How well do first-principles methods describe PrCo2B2 (I4/mmm)?

Lattice constant c. Measurements give 9.932 Å (298 K), 9.951 Å and 9.946 Å (body-centred tetragonal, polycrystal, XRD Rietveld refinement). Calculations give 9.552 Å with PBEsol.

Lattice constant a. In the lab it is 3.6 Å (body-centred tetragonal, polycrystal, XRD Rietveld refinement), 3.599 Å (298 K) and 3.599 Å. Calculations give 3.528 Å with PBEsol.

Net moment. Experiment gives 0.6 μB (saturation moment per atom). Calculations give 0.357 μB/atom with PBEsol, 0.418 μB/atom with PBEsol+U, 0.369 μB/atom with HSE06, 0.423 μB/atom with MGGAC, 0.353 μB/atom with PBEsol+SOC and 0.369 μB/atom with HISS.